First-principles data

1. PtNiSi2(010) surface (Pmc2_1), 17.6 Å thick film: optB88-vdW calculated bandgap energy 0.00 eV
2. NbMo5 (P2/m): PBE calculated bandgap energy 0.00 eV
3. PtCu2Al2(001) surface (C2/m), 4.5 Å thick film: PBEsol calculated bandgap energy 0.00 eV
4. Hf2Zr3N5 (Immm): LDA calculated bandgap energy 0.00 eV
5. fcc In(001) surface, 7.2 Å thick film: PBE calculated bandgap energy 0.00 eV; vs measured: bulk In (I4/mmm): band gap 0 eV (a metal, no gap)
6. AlB3N4 (P-43m): GW (G0W0 from PBE) calculated bandgap energy 5.11 eV
7. Al4P3As (R3m): PBE+D3 calculated bandgap energy 1.39 eV
8. WReMoS3Se3, 2D slab: PBEsol calculated bandgap energy 0.00 eV
9. InGaScN3 (P2_1): B3LYP calculated bandgap energy 3.88 eV
10. Al5P2As3 (Cm), (010) surface, 5.9 Å film: HSE03 calculated bandgap energy 0.75 eV
11. TiO2(10-11) surface (P6_222), 7.8 Å thick film: LAK calculated bandgap energy 3.93 eV; vs measured: bulk TiO2 (phase not stated): band gap 3.0 eV (bulk)
12. KNi2Se2 (I4/mmm): rSCAN calculated bandgap energy 0.00 eV; vs measured: band gap 0 eV (metallic, no gap)
13. Al3NPAs(11-20) surface (P3m1), 3.7 Å thick film: HSEsol calculated bandgap energy 2.42 eV
14. hawleyite (CdS): r2SCAN calculated bandgap energy 1.53 eV; vs measured: band gap 2.4 eV (zincblende, 300 K, direct)
15. YNbO4(100) surface (P2_1), 10.4 Å thick film: PBE0@PBE calculated bandgap energy 5.47 eV; vs measured: bulk YNbO4 (C2/c): optical gap 4.3 eV (luminescence excitation spectrum)
16. CoRu(110) surface (P4/mmm), 3.6 Å thick film: PBE calculated bandgap energy 0.00 eV
17. NaLiSb2Se4(010) surface (Cm), 11.5 Å thick film: HSE06@PBE calculated bandgap energy 0.91 eV
18. Co2HfSi2(100) surface (I4/mmm), 7.4 Å thick film: PBE calculated bandgap energy 0.00 eV
19. β-Li2SO4 (P2_1/c): r2SCAN calculated bandgap energy 6.93 eV
20. H4CdZnO4 (P2/m), 2D slab, 1-layer-thick film: HSE06@PBE calculated bandgap energy 3.97 eV
21. TaNbSn4Se12, sheet: PBE calculated bandgap energy 0.00 eV
22. delafossite LaCuO2(11-20) surface, 3.8 Å thick film: HSE06 calculated bandgap energy 3.63 eV
23. NiAuSn2 (P-3m1), (11-20) surface, 6.3 Å film: r2SCAN calculated bandgap energy 0.00 eV
24. WMo2(010) surface (Cmmm), 19.8 Å thick film: r2SCAN+rVV10 calculated bandgap energy 0.00 eV
25. 3R-MoSSe (R3m): HSE06 calculated bandgap energy 1.18 eV; vs measured: MoSSe (P3m1): optical gap 1.68 eV (film, 1 layer, photoluminescence)
26. NiSi2(110) surface (Fm-3m), 15.2 Å thick film: PBEsol calculated bandgap energy 0.00 eV
27. YTaO4(100) surface (P2_1), 5.1 Å thick film: PBE calculated bandgap energy 3.04 eV; vs measured: bulk YTaO4 (phase not stated): optical gap 5.0 eV (luminescence excitation spectrum)
28. Li2Te, thin film exposing the (111) face, approximately 11 Å thick: HSE03 calculated bandgap energy 3.40 eV
29. BiSb5Te9 (Cm): r2SCAN+D3(BJ) calculated bandgap energy 0.35 eV
30. tetragonal perovskite SrZrO3: PBE calculated bandgap energy 3.76 eV
31. double perovskite Ba2ZnMoO6(110) surface, 11.6 Å thick film: PBEsol0 calculated bandgap energy 3.91 eV
32. K2S3 (Cmc21), (100) surface, 7.1 Å film: revPBE calculated bandgap energy 1.73 eV